Computed values

Compound  Space group  Case  Theory  Remark  Result  measured
SnGe2SiO8  Pmmm  -1% [010] uniaxial strain  rigid-ion Morse (force field)  -  strain energy 1.207 meV atom⁻¹; applied uniaxial stress (σ > 0 for tension) -4.004 GPa  -
Pb2CuWS6  I4/m  -  PBE  doubtful: it includes the strain energy of another functional's geometry  enthalpy of formation -0.24 eV/atom  -
Ta3Pb  Pm-3n  -  PET-OMAD-S (machine-learned potential)  -  enthalpy of formation 0.25 eV/atom  -
Ga2Al2NAs3  P-4m2  -  GFN1-xTB (tight binding)  -  volume per atom 19.6 Å³/atom  -
Cd5SnO6  -  freestanding sheet  HSE06@PBE  -  theoretical smallest direct gap 2.531 eV  -
RbLaS2  R-3m  under biaxial strain of +2% in the (0001) plane  PET-OMat-S (machine-learned potential)  -  strain energy 6.164 meV atom⁻¹; average in-plane stress (tensile positive) 1.560 GPa  -
cobalt(II) oxide  I-4m2  -  LDA+U  -  magnetic moment per atom 0.00 μB/atom  -
Zr4HfO10  Immm  -  PBEsol  -  electron effective mass 0.79 m_e  -
rutile molybdenum dioxide  -  +3.6% [001] uniaxial strain  WC  doubtful  electronic density of states near the Fermi level (within about 0.2 eV) 0.290 states/eV per atom; degree of spin polarisation around E_F 55.59 %  -
ScYO3  R32  -  LDA  -  theoretical smallest direct gap 4.362 eV  -
SnSb2Te4  -  freestanding sheet, +2.4% in-plane biaxial strain  PET-OMAD-S (machine-learned potential)  -  lowest optical phonon frequency at Γ (imaginary shown as negative) 30.44 cm-1  -
Cd2AsCl  P3m1  under biaxial strain of -2.4% in the (0001) plane  CHGNet 0.3.0 (machine-learned potential)  without LO-TO splitting  highest Γ-point phonon frequency 152 cm-1  -
InAlN2  Cm  -0.75% uniaxial strain along [010]  PBE  -  theoretical smallest direct gap 1.289 eV  Al0.5In0.5N (alloy, wurtzite, P63mc): optical gap = 2.56 eV (film, sputtered on sapphire, degenerate n-type 10^20-10^21 cm-3, Burstein-Moss shifted)
La2Cu2ZnSn  Pc  -  PET-OMat-S (machine-learned potential)  -  lowest optical phonon frequency at Γ (imaginary shown as negative) 33.03 cm-1  -
orthorhombic zinc monoantimonide  -  under 4 GPa pressure  PBEsol  -  unit cell dimension a 6.021 Å; length of lattice vector b 7.544 Å; unit cell dimension c 7.889 Å; calculated density 6.937 g/cm^3; average distance from each atom to its closest neighbor 2.585 Å; shortest Sb–neighbor distance in the first coordination shell 2.585 Å  ZnSb (Pbca) at ambient pressure: density = 6.383 g/cm³; ZnSb (orthorhombic ZnSb, Pbca): a = 6.205, b = 7.746, c = 8.103 Å (300 K, powder XRD, on the paper's own axes)
RuNiSi4  R-3m  -  PET-OMat-S (machine-learned potential)  -  elastic stiffness coefficient c44 36.75 GPa; polycrystalline Poisson's ratio ν (Hill average) 0.401; speed of sound (longitudinal, polycrystalline) 6.061 km/s; S-wave velocity of the polycrystalline material 2.466 km/s; Θ_D (elastic) 342.2 K  -
In3GaSe2S2  R3m  +3% biaxial strain in the (0001) plane  BLYP+D3  -  strain energy 11.27 meV atom⁻¹; average in-plane stress (tensile positive) 2.050 GPa  -
KO3Cl  Pnma  -  r2SCAN  -  theoretical electronic band gap 6.07 eV  KO3Cl (P21/m): band gap = 8.0 eV (reflection and photoemission yield spectra)
orthorhombic TiNiSi  Pnma  -  r2SCAN  -  volume per atom 13.0 Å³/atom  volume = 13.19 Å³/atom (diffraction)
Ge3N4  P31c  -  HSE06@PBE  -  theoretical electronic band gap 3.38 eV  -
Ba2TiSiO6  Fm-3m  -  MACE-MPA-0+D3(BJ) (machine-learned potential)  -  lowest optical phonon frequency at Γ (imaginary shown as negative) 123.8 cm-1  -
MoFe2Al  Fm-3m  -  SevenNet-l3i5 (machine-learned potential)  -  incompressibility 232 GPa  -
HInO2  Pa-3  -  PBEsol  doubtful  hole eff. mass (directional harmonic avg.) 1.769 m_e  -
CaGeP2  P3m1  -  r2SCAN  -  average band velocity magnitude at E_F 1.913 10⁵ m/s  -